Simulation summary

| Crystal | Space group | Case | observed | Functional | Remark | Top optical phonon [cm⁻¹] |
|---|---|---|---|---|---|---|
| fluorite-type SrCl2 | Fm-3m | at 4.5 GPa | - | DFT-PBEsol | without LO-TO splitting | 212 |
| CsCl-type ScIr | - | - | - | DFT-PBEsol | without LO-TO splitting | 214 |
| defect chalcopyrite ZnGa2S4 | - | - | - | DFT-PBEsol | without LO-TO splitting | 362 |
| CdPbSnSe3 | P3m1 | - | - | PET-OMAD-S (machine-learned potential) | without LO-TO splitting | 167 |
| WSiC2 | P63mc | - | - | DFT-PBEsol | without LO-TO splitting | 781 |
| InGa2AlP4 | P-42m | - | - | PET-OMAD-S (machine-learned potential) | without LO-TO splitting | 412 |
| ordered W0.625Mo0.375 | R32 | - | - | EAM (force field) | without LO-TO splitting | 316 |
| RuGe2 | I4/mmm | - | - | MACE-MPA-0 (machine-learned potential) | without LO-TO splitting | 200 |
| NaCl-type LiI | - | -0.75% biaxial strain in the (001) plane | LiI (Fm-3m): highest zone-centre phonon 144 cm⁻¹ (film, far-infrared transmission) | DFT-PBEsol | without LO-TO splitting | 176 |
| InP | - | +0.75% biaxial strain in the (001) plane | unstrained InP (zinc blende (B3), F-43m): highest zone-centre phonon 306.9 cm⁻¹ (confocal micro-Raman) | DFT-PBEsol | without LO-TO splitting | 293 |
| Hf2ZrC2N | P3m1 | - | - | PET-OMAD-S (machine-learned potential) | without LO-TO splitting | 648 |
| B2 MgAg | - | +4.5% biaxial strain in the (001) plane, other dimensions held | - | DFT-PBEsol | without LO-TO splitting | 174 |
| TiRuAgAl | I-4m2 | - | - | DFT-PBEsol | without LO-TO splitting | 323 |
| O3-NaTiO2 | - | - | - | DFT-PBEsol | without LO-TO splitting | 595 |
| C | Fd-3m | +0.8% uniaxial strain along [001] | unstrained C (diamond, Fd-3m): highest zone-centre phonon 1332 cm⁻¹ (single crystal, Raman) | RPBE | without LO-TO splitting | 1273 |
| dolomite CaMgC2O6 | R-3 | - | highest zone-centre phonon 1441 cm⁻¹ (295 K, Raman) | DFT-PBEsol | without LO-TO splitting | 1441 |
| GaAl2N3 | P-3m1 | - | - | DFT-PBEsol | without LO-TO splitting | 762 |
| rutile-type RhO2 | - | - | - | DFT-PBEsol | without LO-TO splitting | 742 |
| smithsonite (ZnCO3) | - | at 5 GPa | ZnCO3 (R-3c) at ambient pressure: highest zone-centre phonon 1408 cm⁻¹ (powder, Raman) | DFT-PBEsol | without LO-TO splitting | 1430 |
| InGaP2 | P4/mmm | - | InGaP2 (alloy, F-43m): highest zone-centre phonon 372 cm⁻¹ (infrared transmission) | DFT-PBEsol | without LO-TO splitting | 297 |
| SrCd2P2 | P-3m1 | - | - | DFT-PBEsol | without LO-TO splitting | 256 |
| NiCu2Hg | P4/mmm | - | - | DFT-PBEsol | without LO-TO splitting | 224 |
| zincblende Si0.5Ge0.5 | - | -1.6% biaxial strain in the (001) plane | Si0.5Ge0.5 (diamond-type random alloy, Fd-3m): highest zone-centre phonon 490 cm⁻¹ (film, 300 K, Raman scattering) | DFT-PBE | without LO-TO splitting | 409 |
| Ru3Pt | P-6m2 | - | - | PET-OMAD-S (machine-learned potential) | without LO-TO splitting | 272 |
| LiAsCl6 | R-3 | - | - | DFT-PBEsol | without LO-TO splitting | 318 |
| wurtzite BeTe | P63mc | - | BeTe (F-43m): highest zone-centre phonon 461 cm⁻¹ (film, Raman scattering) | DFT-PBEsol | without LO-TO splitting | 510 |
| Sc2PC2 | I4/mmm | - | - | DFT-PBEsol | without LO-TO splitting | 914 |
| antifluorite Na2O | - | at 2.5 GPa | - | PET-OMAD-S (machine-learned potential) | without LO-TO splitting | 302 |
| TiHfCN | P4/mmm | - | - | DFT-PBEsol | without LO-TO splitting | 649 |
| omega-phase Ti | - | at 12 GPa | - | PET-OMat-S (machine-learned potential) | without LO-TO splitting | 238 |
| HfMoVC2 | R3m | - | - | DFT-r2SCAN | without LO-TO splitting | 668 |
| rocksalt LiCl | - | - | LiCl (Fm-3m): highest zone-centre phonon 201 cm⁻¹ (film, far-infrared transmission) | DFT-PBE | without LO-TO splitting | 170 |